DFT results

Q: What does r2SCAN+D3(BJ) give for In2Te5 (#12) (+0.75% uniaxial strain parallel to [010])?
A: The calculated smallest direct gap is 1.281 eV.

Q: What does GW (G0W0@r2SCAN) give for SrO (#194) (starting from the wurtzite structure)?
A: The calculated smallest direct gap is 4.157 eV.
Measurements on SrO (NaCl structure, Fm-3m) find a smallest direct gap of 5.79 eV (2 K, at X).

Q: What does HSE06 give for NaCaCdInBr6 (#146)?
A: The calculated smallest direct gap is 3.581 eV.

Task: estimate the evGW@r2SCAN result for Ba3Y4O9 (#146).
Answer: calculated smallest direct gap 5.153 eV
Experimentally, Ba3Y4O9 (R3) has a band gap of 5.59 eV (powder, diffuse reflectance).

Task: estimate the r2SCAN+D3(BJ) result for C2ClNO (#2) (under 3 GPa).
Answer: calculated smallest direct gap 3.260 eV

Task: estimate the GW (G0W0@r2SCAN) result for tetragonal GeO2 (+1.6% uniaxial deformation along [001], cell otherwise fixed).
Answer: calculated smallest direct gap 3.827 eV
Measurements on unstrained GeO2 (rutile, P42/mnm) find a band gap of 4.68 eV.

Q: What does HSE06 give for LiZrPtIn (#216) (-1% (001) biaxial strain)?
A: The calculated smallest direct gap is 2.063 eV.

Task: estimate the GGA-PBEsol result for wurtzite AlN (#186).
Answer: calculated smallest direct gap 4.095 eV
In experiments on AlN (P63mc), the band gap is 6.28 eV (wurtzite, 300 K).